Computed values

matlockite-type SrFCl [P4/nmm] by SevenNet-l3i5 (machine-learned potential) -> volume 20.4 Å^3/atom [observed: volume = 19.74 Å³/atom (diffraction)]
orthorhombic Bi2TiZr2Mg [Immm], (001) biaxial strain, ε = -1% by DFT-PBE -> volume 22.8 Å^3/atom
cubic Si3N4, (001) biaxial strain, ε = +1.5% by r2SCAN+D3(BJ) -> volume 8.3 Å^3/atom [observed: unstrained Si3N4 (P63/m): volume = 10.39 Å³/atom (150 K, diffraction)]
orthorhombic Ni3Fe3Si2 [Pmmm], (100) biaxial strain, ε = -2% by DFT-PBE -> volume 11.0 Å^3/atom
orthorhombic VNb3O8 [Cmmm] by DFT (LDA) (remark: doubtful) -> volume 11.0 Å^3/atom
orthorhombic SiS2 [Ibam], -0.75% uniaxial strain along [010] by PET-MAD-S 1.6+D3(BJ) (machine-learned potential) -> volume 24.6 Å^3/atom [observed: unstrained SiS2 (Ibam): volume = 24.96 Å³/atom (diffraction)]
tetragonal LiKH2Se2 [P-4m2] by DFT (r2SCAN) -> volume 23.4 Å^3/atom
LiGaF4 [R-3m] by DFT-PBE -> volume 10.5 Å^3/atom
CuAu-ordered GaInP2 [P-4m2], [110] axis strained uniaxially by -0.75% by DFT-PBEsol -> volume 22.6 Å^3/atom
cubic Rh4PdNiS8 [F-43m], (001) biaxial strain, ε = +1.2% by PET-OMat-S (machine-learned potential) -> volume 17.1 Å^3/atom
monoclinic Ti3ZrSi3Ge [Pm], (010) biaxial strain, ε = -0.75% by DFT-PBE -> volume 15.9 Å^3/atom
cubic WSi2 [Fm-3m] by DFT-PBEsol -> volume 16.6 Å^3/atom [observed: WSi2 (I4/mmm): volume = 13.48 Å³/atom (diffraction)]
4H-SiC, (10-10) biaxial strain, ε = -1.5% by Vashishta (force field) -> volume 10.1 Å^3/atom [observed: unstrained SiC (R3m): volume = 10.35 Å³/atom (diffraction)]
hexagonal Zr3Si3N8 [P-6] by PET-MAD-S 1.6 (machine-learned potential) -> volume 13.5 Å^3/atom
ScAlN2 [C2/m], +0.8% biaxial strain in the (010) plane by DFT-PBE -> volume 10.3 Å^3/atom
Ba2FeTaO6 [P4/mmm] by MACE-MPA-0 (machine-learned potential) (remark: not the ground state) -> volume 13.9 Å^3/atom
rhombohedral Nb2LiNaO6 [R3], pressurized to 8 GPa by PET-OMAD-S (machine-learned potential) -> volume 10.7 Å^3/atom
tetragonal NiLaB2 [P41] by DFT-PBE -> volume 15.3 Å^3/atom
orthorhombic SnO [Pmn21] by PBE+D3(BJ) -> volume 18.5 Å^3/atom [observed: SnO (P4/nmm): volume = 17.46 Å³/atom (diffraction)]
rock-salt ScN, (001) biaxial strain, ε = -3% by DFT (r2SCAN) -> volume 11.0 Å^3/atom [observed: unstrained ScN (Fm-3m): volume = 11.39 Å³/atom (diffraction)]
tetragonal Ti5B2Si [I4/mcm] by DFT-PBEsol -> volume 13.1 Å^3/atom
Pb3ZrTi2O9 [Cmmm], at 4.5 GPa by DFT (r2SCAN) -> volume 12.7 Å^3/atom
WMo3S6Se2 [Cm] by GFN1-xTB (tight binding) (remark: doubtful: it relaxed to a cell whose proportions differ from the given one's by over 8%) -> volume 18.1 Å^3/atom
tetragonal GeSi5 [I-4m2], pressurized to 4 GPa by PET-OMAD-S (machine-learned potential) -> volume 19.6 Å^3/atom